* AsCa2Cs2Sb in P4mm, using the Cs2Sr2AsSb cell parameters: HSE calculated E_g 1.9 eV
* Cr6IrRh in Pm-3, (001) in-plane biaxial strain of +2%, no out-of-plane cell relaxation: r²SCAN calculated E_g 0.0 eV
* Zn4O3S in I-42m, -1.6% uniaxial strain along [110]: HSE calculated E_g 2.3 eV
* 6R-tantalum(IV) selenide in R3m, uniaxial strain ε = +0.5% along [11-20]: HSE06+D3(BJ) calculated E_g 0.0 eV [experimental value: unstrained TaSe2 (P63/mmc): band gap 0 eV (a metal, no gap)]
* magnesium telluride in Fm-3m, uniaxial strain ε = -0.5% along [001]: M11 calculated E_g 5.9 eV [experimental value: unstrained MgTe (zincblende, F-43m): band gap 3.4 eV (direct, low temperature)]
* Zr6WPd in I4/mmm, on the lattice of Nb6WPd: r²SCAN+D3(BJ)-ATM calculated E_g 0.0 eV
* 2H-CuO2Y in P63/mmc, (10-10) in-plane biaxial strain of +2.4%, no out-of-plane cell relaxation: HSE calculated E_g 3.9 eV [experimental value: unstrained CuO2Y (phase not stated): optical gap 3.5 eV]
* GeLa6S2Te3 in C2/m, uniaxial strain ε = +1.2% along [010]: HSE calculated E_g 0.0 eV
* Bi2F8Fe in C2/m, under biaxial strain of +1.5% in the (001) plane: GGA-PBEsol (remark: doubtful: the gap is so narrow that the bands may be crossed or inverted) calculated E_g 0.1 eV
* C14H8Se2 in P21/c: DD-r²SCANH calculated E_g 4.4 eV
* Co3Ga6Ni2Rh in I4/mmm, under biaxial strain of +3% in the (110) plane: HSE calculated E_g 0.0 eV
* Al5As5InSb in Cm, +1.6% strain along [010], no Poisson relaxation: B1WC calculated E_g 1.7 eV
* AuBi3CoCu in P-3m1, under biaxial strain of -2.4% in the (11-20) plane: BLYP calculated E_g 0.0 eV
* C20H16Br4FeS8Se8 in P-1, under biaxial strain of -2.4% in the (010) plane: r²SCAN calculated E_g 0.0 eV
* CuAsN2 in C2: SCAN calculated E_g 0.0 eV
* CrMo5 in C2/m, uniaxial strain ε = +1% along [010]: rVV10 calculated E_g 0.0 eV
* PtSi4 in Ccce: HSE calculated E_g 0.0 eV
* AlCaNi2Si in I-4m2, using the CaNi2AlGa cell parameters: HSE calculated E_g 0.0 eV
* Cr7Ir in P4/mmm, using the Co7Ir cell parameters: HSE calculated E_g 0.0 eV
* CrCuGa2Ir2Ti2 in P-4m2, uniaxial strain ε = +0.5% along [100]: r²SCAN calculated E_g 0.0 eV
* HfSe2Te2Ti in P-3m1: HSEsol calculated E_g 0.0 eV
* GeS4Sc2 in Fd-3m: r²SCAN calculated E_g 0.9 eV
* B2InO6Tl in R-3, (11-20) in-plane biaxial strain of -3%, no out-of-plane cell relaxation: HSE06@PBE calculated E_g 3.7 eV
* PbSn2Te4Zn in P4mm, at 6 gigapascals: HSE calculated E_g 0.0 eV